Calculated properties

Crystal	Symmetry	Case	Method	Remark	Calculated bandgap [eV]	experiment
In2SeS	P3m1	sheet, 3 layers	HSE06@PBE	-	1.6	-
CdCl2-type nickel chloride	R-3m, rhombohedral	two-dimensional (2D) nanosheet, 3-layer	r2SCAN0	-	5.8	bulk NiCl2 (R-3m): band gap 4.7 eV
Mg3Li2Au	P-3m1	(10-10) surface, 16.1 Å film	GGA-PBE	-	0.0	-
chalcopyrite zinc tin arsenide	I-42d, tetragonal	(110)-oriented surface, t_film = 6.2 Å	WC	doubtful: the gap is so narrow that the bands may be crossed or inverted	0.1	bulk ZnSnAs2 (I-42d): band gap 0.7 eV
Sn2Pb6Se5Te3	Pm	-	r²SCAN	-	0.2	-
orthorhombic V3B4	Immm, orthorhombic	-	LDA	-	0.0	-
tetragonal SnSi2	I41/amd, tetragonal	(101)-oriented surface, H-capped slab of thickness 4.0 Å	PBE0	-	2.6	-
orthorhombic perovskite sodium tantalate	Pnma, orthorhombic	-	HSE	-	4.1	band gap 4.0 eV (perovskite, approximate)
monoclinic ordered Cd0.5Zn0.5Br2	C2/m, monoclinic	-	PBE+D3	-	2.8	-
monoclinic Mg3ZnCd4S8	Pm, monoclinic	-	HSE	-	3.1	-
monoclinic Cd6Se3TeS2	Cm, monoclinic	-	GGA-PBEsol	-	0.6	-
tetragonal Na4MgTe2BrCl	I4mm, tetragonal	-	PW91	-	0.6	-
ferruccite (sodium tetrafluoroborate)	-	(001)-oriented surface, t_film = 13.7 Å	PBE+D3	-	7.9	-
anti-Ruddlesden-Popper Ca4P2O	-	(100)-oriented surface, t_film = 11.3 Å	PBEsol0	-	1.3	-
tetragonal Hf3TiCN3	P4mm, tetragonal	(110)-oriented surface, t_film = 6.8 Å	GGA-PBE	-	0.0	-
β-Sn3N4	P63/m	(0001) surface, 3.4 Å film	HSE06@PBE	-	2.2	bulk Sn3N4 (Fd-3m): band gap 1.6 eV (powder, soft X-ray absorption and emission spectroscopy)
Ge2SeTe	P21/m	sheet, 1 layer	HSE06@PBE	-	0.9	-
YInScAlN4	Cm	(010) surface, 8.8 Å film	LDA	-	1.3	-
monoclinic Sn2PtSSe5	Cm, monoclinic	two-dimensional (2D) nanosheet, number of layers: 1	HSE	-	2.2	-
rhombohedral Y2ScAlN4	R3m, rhombohedral	-	GGA-PBE	-	0.3	-
rhombohedral ordered Al0.5Ga0.5F3	R-3, rhombohedral	-	PBE0	-	9.0	-
tetragonal ordered SnTe0.5S0.5	P4/mmm, tetragonal	-	mBJ	-	0.0	-
MgZn2S2Se	P3m1	(11-20) surface, 5.9 Å film	PBE0@PBE	-	4.3	-
Ga5AlN6	P31m	(10-10) surface, 9.6 Å film	PBE0@PBE	-	3.9	-
rhombohedral ordered Ga0.6Al0.4P	R3m, rhombohedral	-	r²SCAN	-	1.8	-
orthorhombic AuCuSn8	C222, orthorhombic	(100)-oriented surface, t_film = 6.4 Å	WC	-	0.0	-
orthorhombic germanium monosulfide	-	-	HSE06@PBE	-	1.9	band gap 1.8 eV (300 K)
SrRh2Ge2	I4/mmm	(101) surface, 3.9 Å film	r²SCAN	-	0.0	-
thortveitite-type In2Ge2O7	C2/m	(110) surface, 15.9 Å film	GGA-PBEsol	-	1.3	bulk In2Ge2O7 (C2/m): band gap 4.43 eV
hexagonal BaAgAs	P63/mmc, hexagonal	(11-20)-oriented surface, t_film = 11.4 Å	HSE06+D3(BJ)	-	0.6	-
monoclinic ordered Hf0.5Zr0.5O2	P21/m, monoclinic	(010)-oriented surface, t_film = 3.6 Å	HSE06@PBE	-	5.5	-
monoclinic ordered AgBr0.5I0.5	C2/m, monoclinic	-	revPBE	-	1.1	-